DFT results

Measurements on Mg2Cu (Fddd) find a = 5.284, b = 9.07, c = 18.25 Å (diffraction, on the paper's own axes). With optB88-vdW, we obtain for Mg2Cu (Fddd) a lattice constant a of 5.256 Å, a lattice constant b of 9.023 Å and a c of 18.228 Å.
As measured, Ba5(BO3)3F (Pnma) has a = 7.608, b = 14.83, c = 10.287 Å (orthorhombic, Sr5(BO3)3F type, Pnma setting, X-ray diffraction, on the paper's own axes). With B3LYP, we obtain for Ba5(BO3)3F (#62) a lattice constant a of 7.749 Å, a lattice constant b of 15.182 Å and a c of 10.374 Å.
Calculations on BaNd2Ti3O10 (#11) (on the r2SCAN+D4 structure) with r2SCAN (remark: it relaxed far from the starting structure; of the electrons alone, at long wavelengths) yield a n of 2.21 and a birefringence Δn of 0.0867.
As measured, LiTi2O4 (Fd-3m) has a Debye temperature of 685 K (spinel, 10 K, calorimetric, specific heat T^3 term). Calculations on LiTi2O4 spinel with PBE+D3 yield a longitudinal sound speed cl of 7.78 km s⁻¹, a vT of 4.25 km s⁻¹ and a TD of 641 K.
Experimentally, ZnTe (F-43m) has an electronic permittivity of 7.3 (optical dielectric constant). With PBEsol, we obtain for zinc telluride (#216) a high-frequency dielectric constant of 9.07.
Calculations on bismuth manganese trioxide (#15) with BLYP yield a formation enthalpy of -1.44 eV per atom.
In experiments on KGaSnSe4 (γ, cubic, Pa-3), the band gap is 2.1 eV. With HSE06, we obtain for KGaSnSe4 (#23) a calculated band gap of 2.83 eV.
Calculations on copper aluminium ditelluride (#122) with optB88-vdW yield a V/N of 28.0 Å³/atom.
Experiment gives CsO2 (I4/mmm) a formation enthalpy of -289.5 kJ/mol (single crystal, 298 K). With MS2, we obtain for tetragonal caesium superoxide (#139) a formation enthalpy of -0.95 eV per atom.
With HSE06+D3, we obtain for Cs2CuNbSe4 (#70) a calculated band gap of 2.59 eV.
With vdW-DF3-opt2, we obtain for cobalt thiophosphate (#12) a V/N of 17.2 Å³/atom.
Experiment gives CuGaTe2 (I-42d) a band gap of 1.24 eV (chalcopyrite). Calculations on chalcopyrite copper gallium ditelluride with HSE06, corrected for spin-orbit coupling yield a calculated minimum direct energy gap of 1.09 eV.